{"compound": "half-Heusler ZrNiGe", "space_group": "F-43m", "method": "vdW-DF2", "volume [Å³/atom]": 18.3}
{"compound": "Hf2Ge", "space_group": "I4/mcm", "system": "+1.2% biaxial strain in the (001) plane", "method": "PBEsol", "energy relative to the unstrained cell [meV/atom]": 5.124, "mean in-plane stress, positive in tension [GPa]": 3.526}
{"compound": "Al1 As2 B1", "space_group": "R3m", "method": "PBE+D3(BJ)", "computed smallest direct gap [eV]": 0.570}
{"compound": "rhombohedral aluminum carbide", "system": "+2.25% uniaxial strain along [0001]", "method": "HSE06", "computed band gap [eV]": 2.11, "experiment": "unstrained Al4C3 (R-3m): band gap = 2.3 eV (single crystal, optical absorption)"}
{"compound": "Ag1 Sn3", "space_group": "P6̄m2", "method": "PET-OMat-S (machine-learned potential)", "shear modulus (Hill average) [GPa]": 12.42, "Young's modulus (Hill average) [GPa]": 34.47, "elastic constant C11 [GPa]": 71.32, "elastic constant C12 [GPa]": 48.08, "elastic constant C13 [GPa]": 37.83, "elastic constant C33 [GPa]": 72.19}
{"compound": "MgGeAs2", "space_group": "R-3m", "method": "r2SCAN", "density of states within about 0.2 eV of the Fermi level [states/eV per atom]": 0.508, "mean Fermi velocity [10⁵ m/s]": 6.189}
{"compound": "gamma titanium aluminide", "system": "-1.5% biaxial strain in the (001) plane", "method": "r2SCAN", "volume [Å³/atom]": 15.8}
{"compound": "antifluorite Mg2Sn", "space_group": "Fm-3m", "system": "+2% biaxial strain in the (001) plane", "method": "PET-OMat-S (machine-learned potential)", "energy relative to the unstrained cell [meV/atom]": 3.646, "mean in-plane stress, positive in tension [GPa]": 1.194}
{"compound": "ordered Hg₀.₅Cd₀.₅S", "space_group": "P3m1", "method": "PBE", "computed band gap [eV]": 0.17}
{"compound": "In2 N4 Sc1 Y1", "space_group": "P4mm", "method": "PBEsol", "remark": "doubtful", "static permittivity": 83.4}
{"compound": "B8PN7", "space_group": "P3m1", "method": "mBJ", "computed band gap [eV]": 4.50}
{"compound": "tetragonal silver gallium sulfide", "method": "PET-OMAD-S (machine-learned potential)", "volume [Å³/atom]": 21.0, "experiment": "volume = 21.30 Å³/atom (diffraction)"}
{"compound": "Ir1 Li1", "space_group": "P6̄m2", "method": "LDA", "volume [Å³/atom]": 12.9, "experiment": "volume = 13.36 Å³/atom (diffraction)"}
{"compound": "sodium yttrium oxide", "space_group": "R3̄m", "method": "PBEsol", "shear modulus (Hill average) [GPa]": 55.91, "Young's modulus (Hill average) [GPa]": 138.5, "elastic constant C11 [GPa]": 232.2, "elastic constant C12 [GPa]": 62.65, "elastic constant C13 [GPa]": 32.94}
{"compound": "ordered ZnS₀.₅Te₀.₅", "space_group": "R3m", "system": "-1% uniaxial strain along [0001]", "method": "PBEsol", "bulk modulus [GPa]": 62}
{"compound": "platinum", "space_group": "Fm3̄m", "method": "PBEsol", "bulk modulus [GPa]": 288, "experiment": "bulk modulus = 276 GPa (fcc)"}